| Formula | Space group | Case | Functional | Remark | Magnetic moment [μB/atom] | experiment |
|---|---|---|---|---|---|---|
| C38-type manganese aluminum germanide | - | - | DFT (LDA) | - | 0.5 | saturation moment per atom = 0.567 μB (Cu2Sb type) |
| Fe2CdSi | P4/mmm | - | r2SCAN-L | - | 0.7 | - |
| MnAl | P4/mmm | +1.5% uniaxial strain along [110] | PBEsol+SOC | - | 1.1 | - |
| Cd2 Mn1 Zn4 | I4/mmm, No. 139 | - | hybrid DFT (HSE06) | not the ground state | 0.5 | - |
| B2 Fe5 Si1 | I4/mcm, No. 140 | under uniaxial strain of +2.4% in the [100] direction | r2SCAN-L | - | 1.2 | unstrained B2 Fe5 Si1 (tetragonal Cr5B3 type, I4/mcm): saturation moment per atom = 1.133 μB (ceramic, 5 K, SQUID magnetometry) |
| Mo4 Re1 S9 Te1 | Cm, No. 8 | biaxially strained by -0.8% in the (001) plane | rVV10 | - | 0.0 | - |
| Fe3 Mn1 Pd1 Pt1 | Pmm2, No. 25 | - | DFT (LDA) | doubtful | 0.9 | - |
| O3 Ru1 Sb1 | Pm-3m, No. 221 | - | r2SCAN+SOC | doubtful | 0.2 | - |
| Cu1 F6 Rh1 | Cm, No. 8 | - | DFT (LDA) | - | 0.2 | - |
| Cr1 H6 Na3 | C2/m, No. 12 | biaxially strained by -1.5% in the (001) plane | hybrid DFT (HSE06) | - | 0.3 | - |
| Co2 Mn1 Si1 | Fm-3m, No. 225 | cell parameters taken from MnRh2Si | DFT (LDA) | - | 1.3 | unstrained Co2 Mn1 Si1 (Heusler L2_1, Fm-3m): saturation moment per atom = 1.25 μB (low temperature magnetometry) |
| Ba2 Mn1 O6 Ta1 | Fm-3m, No. 225 | - | MGGAC | - | 0.4 | - |
| Co3 Cu1 In2 | P3m1, No. 156 | - | HISS | - | 1.0 | - |
| K3 Ni1 O2 | P42/mnm, No. 136 | biaxially strained by -1% in the (110) plane | hybrid DFT (HSE06) | - | 0.2 | - |
| C3 Cr2 Ti2 | R-3m, No. 166 | cell parameters taken from Ti2Mo2C3 | DFT (r2SCAN) | doubtful: the cells may be in different spin or electronic states, so their differences needn't come from the stated change | 0.6 | - |
| Ti2TaMoCo12 | Fmm2 | - | DFT (PBEsol) | - | 0.5 | - |
| VO2 (vanadium dioxide) | Fm-3m, No. 225 | cell parameters taken from WO2 | vdW-DF2 | - | 0.3 | - |
| Co3 Ni1 Ru2 | Pm, No. 6 | under 4.5 GPa | DFT (r2SCAN) | - | 1.1 | - |
| FeNiSi | P63/mmc | - | PBEsol+SOC | - | 0.5 | - |
| Cr1 Ge1 Mn1 V1 | F-43m, No. 216 | under uniaxial strain of -2.4% in the [110] direction | WC | doubtful: differences from other cells or methods may come from unequal k-meshes, smearings or other settings | 0.4 | - |
| Ag5 Mn1 | Cmmm, No. 65 | - | AM05 | - | 0.7 | - |
| Mn2 Pd3 | I4/mmm, No. 139 | FM configuration | DFT (LDA) | - | 1.8 | - |
| VAl4 | Im-3m | - | mBEEF | - | 0.2 | - |
| Cu2 Mn1 S3 Se1 Si1 | Cm, No. 8 | under 7.5 GPa | DFT (r2SCAN) | - | 0.6 | - |